Simulation summary

Compound	Space group	System	Method	Remark	Calculated band gap [eV]	lab value
CdSiP2	I-42d	-	HSE06 hybrid DFT	-	2.01	band gap = 2.2 eV
LuNaO2	P6_3/mmc, hexagonal	uniaxial strain ε = +1% along [1-100]	DFT (PBEsol)	-	3.34	-
A15 PtTi3	-	-	HISS	-	0.00	band gap = 0 eV (A15, a metal, no gap)
ISSc	R-3m, rhombohedral	-	HSE06+D3(BJ)	-	2.62	-
rhodium aluminide	P2/m, monoclinic	-	HSE06 hybrid DFT	-	0.00	-
CaPRh	I4_1md, tetragonal	-	HSE06 hybrid DFT	-	0.00	-
Cd2La3	I4/mmm, tetragonal	-	HSE06 hybrid DFT	-	0.00	-
HfP2V3	I4mm, tetragonal	under biaxial strain of +0.75% in the (110) plane	HISS	-	0.00	-
NNi2OZr6	C2/m, monoclinic	-	r2SCAN meta-GGA	-	0.00	-
ordered InTe0.5Se0.5	P1, triclinic	-	optB86b-vdW	-	0.52	-
ordered Si0.5Ge0.5	P-6m2, hexagonal	external pressure of 1.5 GPa	M06-SX	-	0.81	Si0.5Ge0.5 (alloy, amorphous): optical gap = 1.43 eV (film, hydrogenated a-Si,Ge:H, about 50 at.% Ge, magnetron sputtered, Tauc plot)
1T-titanium diselenide	-	uniaxial strain ε = -2.4% along [1-100]	HSE12s	-	0.00	unstrained TiSe2 (P-3m1): band gap = 0.07 eV
Al2Pd3Sc	P4/mmm, tetragonal	-	HSE06 hybrid DFT	-	0.00	-
γ-indium monoselenide	-	-	r²SCANh	-	1.22	band gap = 1.25 eV (γ, single crystal, 298 K, PL peak energy, exfoliated multilayer flake about 20 nm thick, photoluminescence)
AsMn3Te4	I-42m, tetragonal	-	HSE06 hybrid DFT	not the ground state	0.00	-
Nb3Ta4	P6/mmm, hexagonal	-	r²SCAN-L	-	0.00	-
BiBrCaS2	C2/m, monoclinic	-	vdW-DF-cx	-	1.90	-
BaMn2Sn2	I4/mmm	+1.5% shear strain between [100] and [001]	r2SCAN meta-GGA	-	0.00	-
BeZnSi2Sb3P	P1	-	HSE06 hybrid DFT	-	1.20	-
AlNO4	P2_1, monoclinic	-	HISS+SOC	-	9.07	-
Ge2Pt6S	P-62m, hexagonal	-	HSE06 hybrid DFT	-	0.00	-
Cd5MgS6	Cm, monoclinic	-	HSE06 hybrid DFT	-	2.43	-
Al2GaHf	Fmmm, orthorhombic	-	HSE06 hybrid DFT	-	0.00	-
CSi5	P-6m2, hexagonal	uniaxial strain ε = -3% along [1-100]	HSEsol	-	0.00	-
wurtzite magnesium selenide	P6_3mc, hexagonal	-	DD-PBE0	-	4.05	MgSe (zincblende, F-43m): band gap = 4.0 eV
BCu2InS4	I-4, tetragonal	-	HSE06 hybrid DFT	-	2.48	-
Cs3CuF6	P-1, triclinic	external pressure of 6 GPa	HISS	-	4.76	-
hafnium diselenide	R-3m, rhombohedral	-	HSE06 hybrid DFT	-	1.03	HfSe2 (1T octahedral layered, P-3m1): band gap = 1.13 eV
Cl2GaI	C2/m, monoclinic	external pressure of 3 GPa	rVV10	-	2.36	-
Y2ZrAg3	P-3m1	-	HSE06 hybrid DFT	-	0.00	-
Ag4ZrTe3S	Cm	-	DFT (PBEsol)	-	1.26	-
CdO6PtSn2	Cmmm, orthorhombic	external pressure of 1.5 GPa	HISS	doubtful	1.14	-